{"compound": "YNi2Ge2", "space_group": "P4/nmm", "method": "DFT (r2SCAN)", "cell volume per atom [Å^3/atom]": 16}
{"compound": "Ti₂ZnN MAX phase", "method": "PET-OMAD-S (machine-learned potential)", "cell volume per atom [Å^3/atom]": 13}
{"compound": "cubic perovskite LaAlO₃", "method": "SevenNet-l3i5 (machine-learned potential)", "cell volume per atom [Å^3/atom]": 11, "experiment": "volume = 11.08 Å³/atom (diffraction)"}
{"compound": "ordered Ta₀.₅Nb₀.₅Cr₂", "space_group": "No. 216", "method": "DFT (PBEsol)", "cell volume per atom [Å^3/atom]": 13}